Crystal, Space group, Case, Method, "Proportion of lattice thermal conductivity due to interband phonon tunnelling at room temperature (Boltzmann transport, machine-learned interatomic potential) [%]", "τ_4ph⁻¹/τ_tot⁻¹ for heat-carrying phonons at room temperature (machine-learned potential, Boltzmann equation) [%]", "Λ at κ_cum/κ_L = 0.5 (MLP-based phonon BTE, 300 K) [nm]", "κ_L along a at room temperature (MLIP, BTE) [W/(m·K)]", "κ_ph,b (300 K, MLIP + BTE) [W/(m·K)]", "κ_L,c(300 K) from MLIP + phonon BTE [W/(m·K)]", lab value
ThOs2P2, Pnma, temperature: 300, "Boltzmann equation in PET-OMat, on a structure that the potential relaxed and DFT didn't", 1.41, 10.1, 46.1, 7.22, 9.34, 6.33, -
La₃Sc₂P₃O₆N₆, Ia-3, temperature: 300, "Boltzmann equation in PET-MAD, on a structure that the potential relaxed and DFT didn't", 12.30, 2.1, 87.9, 4.98, 4.98, 4.98, -
Zr₂Co₂SnTe, P-4m2, temperature: 300, "Boltzmann equation in PET-MAD, on a structure that the potential relaxed and DFT didn't", 1.20, 3.8, 31.4, 15.81, 15.81, 16.08, -
NaInSe₂, R-3m, temperature: 300, "Boltzmann equation in PET-MAD, on a structure that the potential relaxed and DFT didn't", 9.21, 11.7, 6.8, 2.39, 2.39, 1.16, -
HfSnO₄, Cmmm, "temperature: 300, grain: 20", "Boltzmann equation in PET-MAD, on a structure that the potential relaxed and DFT didn't", 0.68, 3.6, 69.4, 24.71, 26.64, 44.54, -
K₃ScSb₂, Ibam, temperature: 300, "Boltzmann equation in PET-MAD, on a structure that the potential relaxed and DFT didn't", 13.61, 14.3, 12.0, 0.65, 0.63, 1.25, -
CdZnSb₂, Pca2₁, temperature: 300, "Boltzmann equation in PET-MAD, on a structure that the potential relaxed and DFT didn't", 24.61, 21.6, 19.3, 0.67, 0.50, 0.66, -
ZnGa2GeN4, I-42m, temperature: 300, "Boltzmann equation in PET-MAD, on a structure that the potential relaxed and DFT didn't", 0.32, 3.6, 329.2, 90.11, 90.11, 92.06, -
LaHfZr₄GeNbO₁₆, P2₁, temperature: 300, "Boltzmann equation in PET-MAD, on a structure that the potential relaxed and DFT didn't", 49.89, 5.3, 3.7, 1.79, 1.50, 1.39, -
NaCuO₂, C2/m, temperature: 300, "Boltzmann equation in PET-MAD, on a structure that the potential relaxed and DFT didn't", 1.54, 13.7, 25.8, 5.90, 35.06, 7.74, -
KLaO₂, R-3m, temperature: 300, "Boltzmann equation in PET-MAD, on a structure that the potential relaxed and DFT didn't", 3.50, 10.9, 12.7, 5.68, 5.68, 2.11, -
NbSbO5, Cc, temperature: 300, "Boltzmann equation in PET-MAD, on a structure that the potential relaxed and DFT didn't", 3.00, 3.0, 58.7, 9.72, 12.74, 15.44, -
BeGeP2, I-42d, temperature: 300, "Boltzmann equation in PET-MAD, on a structure that the potential relaxed and DFT didn't", 0.26, 6.7, 515.6, 62.46, 62.46, 60.93, -
Mg₄VO₅, I4/mmm, temperature: 300, "Boltzmann equation in PET-OMat, on a structure that the potential relaxed and DFT didn't", 2.72, 9.7, 28.4, 24.15, 24.15, 19.22, -
Al₂O₃, R-3c, "temperature: 300, grain: 20", "Boltzmann equation in PET-MAD, on a structure that the potential relaxed and DFT didn't", 2.00, 4.0, 39.0, 29.94, 29.94, 33.78, "thermal conductivity = 0.3 W/(cm K) (corundum, in the basal plane, 298 K), thermal conductivity = 35 W/(m K) (α (sapphire), single crystal, along c)"
rutile GeO₂, P4₂/mnm, "temperature: 300, grain: 20", "Boltzmann equation in PET-MAD, on a structure that the potential relaxed and DFT didn't", 0.68, 2.6, 54.1, 37.44, 37.44, 58.71, "GeO2 (P42/mnm): thermal conductivity = 52.9 W/(m K) (film, 1100 nm, along c, 300 K, time-domain thermoreflectance)"